crystal; symmetry; method; bulk modulus B0 [GPa]; measured
BaCdPF; P4/nmm; r2SCAN+rVV10; 56; -
Hg8Cd3RhTe8S4; Cm, no. 8; r2SCAN+rVV10; 34; -
orthorhombic Ag2CrO4; -; r2SCAN; 66; bulk modulus = 52 GPa (powder, 295 K, X-ray diffraction in a diamond-anvil cell to 3.5 GPa)
Cs2K5Au3; Cmc21; r2SCAN+rVV10; 9; -
Sc2In3; P4/m, no. 83; r2SCAN; 69; -
α-PbO2-type SnO2; Pbcn, no. 60; r2SCAN+rVV10; 204; bulk modulus = 208 GPa (powder, X-ray diffraction in a diamond anvil cell)
Cu16In7RhO32; C2, no. 5; r2SCAN+U; 171; -
LuHg5; Cmmm, no. 65; r2SCAN; 57; -
Mn4FeSi3; P-31m, no. 162; r2SCAN; 142; -
Hf6Os7Al16; Fm-3m, no. 225; PBEsol; 173; -
Cs3Hg6Bi; R3m, no. 160; r2SCAN+rVV10; 14; -
ScInN2; Pna21, no. 33; r2SCAN; 143; -
Sn4Se4Br; I4/m, no. 87; r2SCAN+rVV10; 35; -
L12 Ag3Au; Pm-3m, no. 221; r2SCAN; 115; -
Zn2SiS4; I-42m, no. 121; r2SCAN; 51; -
CaY2S4; Pnma, no. 62; r2SCAN; 66; -
Ca2BeAsP; C2/m, no. 12; r2SCAN+rVV10; 63; -
olivine Cd2GeO4; -; r2SCAN; 116; -
VS2Cl2; P-1; r2SCAN+D4; 25; -
Sr3PtZn2; Pnma, no. 62; r2SCAN; 29; -
RuTe8S7O32; P1; r2SCAN; 23; -
DyRhCu; Imma, no. 74; r2SCAN; 134; -
Sr4Sn3O10; I4/mmm; r2SCAN; 147; -
Ta2Nb3; Fmmm, no. 69; r2SCAN; 185; -
Ba2Bi3; Immm; r2SCAN+rVV10; 37; -
Lu3B5O12; Pmna; r2SCAN; 211; -
Zr3Ir5Be2; P4/mbm, no. 127; r2SCAN; 234; -
CaMn3Al9; C2/m, no. 12; r2SCAN; 83; -
MnRh3; Pm-3m, no. 221; r2SCAN+rVV10; 230; -
Sr3LaMn2O8; Amm2, no. 38; r2SCAN; 144; -
Ba2Zn(PO4)2; C2/m, no. 12; r2SCAN; 67; -
KPd2Hg3; Cmcm, no. 63; r2SCAN; 42; -